Computed values

Calculations on Ge2SbScTe5 [P3m1] (biaxial ε∥ = +3%, (0001) plane) with rev-vdW-DF2 yield a lattice parameter along the a axis of 4.341 Å, a unit-cell parameter c of 16.64 Å, a ρ_calc of 5.809 g cm⁻³, a ⟨dNN⟩ of 2.963 Å, a minimum first-shell distance around Sc of 2.914 Å and a distance from Sc to its farthest first-shell neighbor of 3.047 Å.

Calculations on Cd2Mg5O7 [C2/m] (biaxial ε∥ = -3%, (001) plane) with PBEsol yield a lattice parameter along the a axis of 9.535 Å, a unit-cell parameter b of 4.263 Å, a unit-cell parameter c of 7.060 Å, a ρ_calc of 5.358 g cm⁻³, a ⟨dNN⟩ of 2.063 Å and a minimum first-shell distance around Mg of 2.006 Å.

With PBE+U, we obtain for Fe2K3O4 [Fdd2] a lattice parameter along the a axis of 6.120 Å, a unit-cell parameter b of 11.60 Å and a unit-cell parameter c of 17.04 Å.

In experiments on unstrained Ba4KOSb3 (I4/mcm), a = 8.824, c = 16.594 Å. Calculations on Ba4KOSb3 [I4/mcm] (biaxial ε∥ = -0.75%, (010) plane) with r2SCAN yield a lattice parameter along the a axis of 8.896 Å, a unit-cell parameter c of 16.56 Å, a ρ_calc of 4.916 g cm⁻³, a ⟨dNN⟩ of 2.862 Å, a minimum first-shell distance around K of 3.564 Å and a distance from K to its farthest first-shell neighbor of 3.582 Å.

Experimentally, GaAs (F-43m) has a = 5.654 Å (zincblende) and a density of 5.32 g/cm³ (semi-insulating). With PBE, we obtain for zinc blende gallium monoarsenide [F-43m] a lattice parameter along the a axis of 5.748 Å, a ρ_calc of 5.059 g cm⁻³, a ⟨dNN⟩ of 2.489 Å and a min. NN distance for Ga of 2.489 Å.

With PBE+D3(BJ), we obtain for LiP5YZn6 [I4mm] (P = 0.5 GPa) a lattice parameter along the a axis of 3.797 Å, a unit-cell parameter c of 30.83 Å, a ρ_calc of 4.803 g cm⁻³, a ⟨dNN⟩ of 2.514 Å, a minimum first-shell distance around P of 2.355 Å and a distance from P to its farthest first-shell neighbor of 2.570 Å.

With PBE, we obtain for AlAs6Ga5 [R3] a lattice parameter along the a axis of 7.036 Å, a unit-cell parameter c of 20.08 Å, a ρ_calc of 4.775 g cm⁻³, a ⟨dNN⟩ of 2.490 Å, a minimum first-shell distance around Al of 2.481 Å and a distance from Al to its farthest first-shell neighbor of 2.494 Å.

When unstrained As2Ge2Te5 (trigonal, P-3m1) is measured, a = 4.084, c = 17.01 Å and the density is 6.3 g/cm³ (X-ray density). With rev-vdW-DF2, we obtain for As2Ge2Te5 [P-3m1] (biaxial ε∥ = -1.6%, (0001) plane) a lattice parameter along the a axis of 4.083 Å, a unit-cell parameter c of 16.98 Å, a ρ_calc of 6.323 g cm⁻³, a ⟨dNN⟩ of 2.896 Å, a minimum first-shell distance around As of 2.838 Å and a distance from As to its farthest first-shell neighbor of 3.014 Å.

With PBEsol, we obtain for Fe3Co3PtNi5 [Pm] a lattice parameter along the a axis of 5.012 Å, a unit-cell parameter b of 3.513 Å, a unit-cell parameter c of 7.891 Å, a ρ_calc of 10.46 g cm⁻³, a ⟨dNN⟩ of 2.433 Å and a conventional-cell β of 107.8 °.

In experiments on BaCl2 (Pnma), a = 7.878, b = 4.731, c = 9.415 Å (diffraction, on the paper's own axes). In experiments on unstrained BaCl2 (Pnma), the density is 3.9 g/cm³ (given as relative density). Calculations on BaCl2 (barium dichloride) [Pnma] (biaxial ε∥ = -2.25%, (100) plane) with PBEsol yield a lattice parameter along the a axis of 7.940 Å, a unit-cell parameter b of 4.570 Å, a unit-cell parameter c of 9.121 Å, a ρ_calc of 4.179 g cm⁻³, a ⟨dNN⟩ of 3.037 Å and a minimum first-shell distance around Cl of 2.975 Å.

Calculations on GeNi2Si [P21/m] (ε_[010] = -2%, uniaxial) with PBE yield a lattice parameter along the a axis of 5.331 Å, a unit-cell parameter b of 3.337 Å, a unit-cell parameter c of 5.825 Å, a ρ_calc of 6.990 g cm⁻³, a ⟨dNN⟩ of 2.317 Å and a minimum first-shell distance around Si of 2.290 Å.

Calculations on SnReSe4 [P2/m] with rev-vdW-DF2 yield a lattice parameter along the a axis of 5.576 Å, a unit-cell parameter b of 3.622 Å, a unit-cell parameter c of 6.904 Å, a ρ_calc of 7.403 g cm⁻³, a ⟨dNN⟩ of 2.556 Å and a conventional-cell β of 92.99 °.

With LDA, we obtain for Al2AsN [P4/mmm] a lattice parameter along the a axis of 3.370 Å, a unit-cell parameter c of 4.694 Å, a ρ_calc of 4.451 g cm⁻³, a ⟨dNN⟩ of 2.347 Å, a minimum first-shell distance around N of 2.347 Å and a distance from N to its farthest first-shell neighbor of 2.383 Å.

Calculations on In2GaAlO6 [P-6m2] (+0.8% uniaxial strain along [0001]) with PBE yield a lattice parameter along the a axis of 3.321 Å, a unit-cell parameter c of 12.22 Å, a ρ_calc of 6.008 g cm⁻³, a ⟨dNN⟩ of 1.990 Å, a minimum first-shell distance around O of 1.899 Å and a distance from O to its farthest first-shell neighbor of 2.209 Å.

With PBE+U, we obtain for F7FeTl2Zn [Imma] a lattice parameter along the a axis of 7.789 Å, a unit-cell parameter b of 10.89 Å and a unit-cell parameter c of 8.419 Å.

With PBE, we obtain for SnZn5 [R32] (P = 5 GPa) a lattice parameter along the a axis of 4.559 Å, a unit-cell parameter c of 17.17 Å, a ρ_calc of 7.184 g cm⁻³, a ⟨dNN⟩ of 2.625 Å, a minimum first-shell distance around Sn of 2.725 Å and a distance from Sn to its farthest first-shell neighbor of 2.725 Å.

With PBE+D3(BJ), we obtain for Mo2Se3Te [P3m1] (+0.5% uniaxial strain along [11-20]) a lattice parameter along the a axis of 3.333 Å, a unit-cell parameter c of 12.95 Å, a ρ_calc of 7.393 g cm⁻³, a ⟨dNN⟩ of 2.561 Å, a minimum first-shell distance around Se of 2.527 Å and a distance from Se to its farthest first-shell neighbor of 2.543 Å.

With PBEsol, we obtain for CdMgO4Zn2 [P3m1] (biaxial ε∥ = -0.75%, (0001) plane) a lattice parameter along the a axis of 3.291 Å, a unit-cell parameter c of 10.90 Å, a ρ_calc of 5.384 g cm⁻³, a ⟨dNN⟩ of 1.988 Å, a minimum first-shell distance around Cd of 2.145 Å and a distance from Cd to its farthest first-shell neighbor of 2.208 Å.

With r2SCAN+rVV10, we obtain for Sc4GeTe7 [P-3m1] a lattice parameter along the a axis of 4.147 Å, a unit-cell parameter c of 23.86 Å, a ρ_calc of 5.354 g cm⁻³ and a ⟨dNN⟩ of 2.886 Å.

Calculations on cubic HfO3Sn (P = 3 GPa) with PBEsol yield a lattice parameter along the a axis of 4.073 Å, a ρ_calc of 8.486 g cm⁻³ and a ⟨dNN⟩ of 2.205 Å.

With PBEsol, we obtain for Hg3Pb2S5 [I-4m2] a lattice parameter along the a axis of 4.273 Å, a unit-cell parameter c of 31.50 Å, a ρ_calc of 6.794 g cm⁻³, a ⟨dNN⟩ of 2.633 Å, a minimum first-shell distance around Hg of 2.558 Å and a distance from Hg to its farthest first-shell neighbor of 2.559 Å.

When CuGaO2 (R-3m) is measured, the density is 6.034 g/cm³ (X-ray). Calculations on CuGaO2 [P3m1] with PBE yield a lattice parameter along the a axis of 3.241 Å, a unit-cell parameter c of 5.508 Å, a ρ_calc of 5.477 g cm⁻³ and a ⟨dNN⟩ of 1.923 Å.

With PBE, we obtain for B2Hf2Pt3Rh3 [P4mm] a lattice parameter along the a axis of 4.001 Å, a unit-cell parameter c of 9.262 Å, a ρ_calc of 14.25 g cm⁻³ and a ⟨dNN⟩ of 2.219 Å.

Calculations on AlBi2In [P-4m2] (biaxial ε∥ = +0.8%, (001) plane) with PBE yield a lattice parameter along the a axis of 4.735 Å, a unit-cell parameter c of 6.576 Å, a ρ_calc of 6.305 g cm⁻³, a ⟨dNN⟩ of 2.851 Å, a minimum first-shell distance around Bi of 2.818 Å and a distance from Bi to its farthest first-shell neighbor of 2.949 Å.

With PBEsol, we obtain for CsAuBr2Cl [Cm] (at 2 GPa) a lattice parameter along the a axis of 10.42 Å, a unit-cell parameter b of 10.51 Å, a unit-cell parameter c of 7.452 Å, a ρ_calc of 5.975 g cm⁻³, a ⟨dNN⟩ of 2.678 Å and a minimum first-shell distance around Cl of 2.345 Å.

Calculations on AsGa3P2 [P-4m2] with PBEsol yield a lattice parameter along the a axis of 3.897 Å, a unit-cell parameter c of 16.52 Å, a ρ_calc of 4.581 g cm⁻³, a ⟨dNN⟩ of 2.381 Å, a minimum first-shell distance around Ga of 2.365 Å and a distance from Ga to its farthest first-shell neighbor of 2.427 Å.

Calculations on MoNbW [Fmm2] (biaxial ε∥ = +2.4%, (001) plane) with PBEsol yield a lattice parameter along the a axis of 3.251 Å, a unit-cell parameter b of 4.621 Å, a unit-cell parameter c of 13.19 Å, a ρ_calc of 12.50 g cm⁻³, a ⟨dNN⟩ of 2.702 Å and a minimum first-shell distance around Nb of 2.757 Å.

Calculations on a freestanding sheet of SSeTi with PBEsol yield a lattice parameter along the a axis of 3.407 Å, a ⟨dNN⟩ of 2.441 Å and a distance between the outermost atomic planes of 2.975 Å.

With PBEsol, we obtain for CoFe2Ni2 [I4mm] a lattice parameter along the a axis of 2.455 Å, a unit-cell parameter c of 17.77 Å, a ρ_calc of 8.937 g cm⁻³ and a ⟨dNN⟩ of 2.451 Å.

With PBE, we obtain for Mo6TaTi [P4/mmm] (P = 1.5 GPa) a lattice parameter along the a axis of 4.484 Å, a unit-cell parameter c of 6.343 Å, a ρ_calc of 10.48 g cm⁻³, a ⟨dNN⟩ of 2.743 Å, a minimum first-shell distance around Ta of 2.753 Å and a distance from Ta to its farthest first-shell neighbor of 2.753 Å.

With PBE, we obtain for Ti3MoSi4 [Pm] a lattice parameter along the a axis of 4.975 Å, a unit-cell parameter b of 3.669 Å, a unit-cell parameter c of 6.434 Å, a ρ_calc of 4.976 g cm⁻³, a ⟨dNN⟩ of 2.475 Å and a conventional-cell β of 90.61 °.

In experiments on BaTiO3 (Amm2), a = 3.99, b = 5.669, c = 5.682 Å (diffraction, on the paper's own axes). In experiments on BaTiO3 (P4mm), the density is 6.017 g/cm³. Calculations on orthorhombic barium metatitanate with PBEsol yield a lattice parameter along the a axis of 3.961 Å, a unit-cell parameter b of 5.684 Å, a unit-cell parameter c of 5.707 Å, a ρ_calc of 6.028 g cm⁻³, a ⟨dNN⟩ of 2.071 Å and a minimum first-shell distance around Ti of 1.866 Å.